Calculated properties

Task: estimate the r2SCAN meta-GGA result for Ga2SbTe4 (I4/m).
Answer: density 5.569 g/cm³, mean distance to the nearest neighbour 2.712 Å, lattice constant a 8.209 Å, lattice constant c 6.828 Å and mean distance from Te to its 2 nearest neighbours 2.650 Å

Task: estimate the SCAN result for TaVCu6Zn4 (I4/mmm, #139) (remark: doubtful: it includes the strain energy of another functional's geometry).
Answer: energy of formation 0.0 eV per atom

Task: estimate the SOGGA result for TaIrCu (Imm2, #44) (remark: doubtful: it includes the strain energy of another functional's geometry).
Answer: energy of formation -0.3 eV per atom

Task: estimate the r2SCAN meta-GGA result for YPd2Al (P63/mmc, #194).
Answer: volume 19 Å³ per atom

Task: estimate the GGA-PBEsol result for wurtzite ZnO (P63mc) (+1.6% biaxial strain in the (11-20) plane).
Answer: volume 12 Å³ per atom
As measured, unstrained ZnO (P63mc) has a volume of 11.80 Å³/atom (diffraction).

Task: estimate the DFT-LDA result for Ga2Al3As5 (Cm).
Answer: volume 22 Å³ per atom

Task: estimate the HSE06 hybrid DFT result for Hf3ZrC2N2 (P4mm, #99) (lattice parameters set to Hf3TiC2N2 values).
Answer: calculated band gap 0.0 eV

Q: What does BEEF-vdW give for Ta6O (C2/m, #12) (P = 10 GPa)?
A: The volume is 16 Å³ per atom.

Task: estimate the r2SCAN meta-GGA result for alpha-zinc diphosphide (shear strain of +3% between the [001] and [100] directions).
Answer: energy relative to the unstrained cell 2.716 meV/atom and shear stress 1.469 GPa

Q: What does HSE06 hybrid DFT give for ZnSiSb2 (I-42d)?
A: The lowest optical phonon at the zone centre (negative if imaginary) is 59.54 cm⁻¹.

Task: estimate the HISS result for EuZn2GaSi (I4mm, #107).
Answer: calculated band gap 0.0 eV

Q: What does GGA-PBEsol give for LaNi2PC (Cmcm)?
A: The volume is 14 Å³ per atom.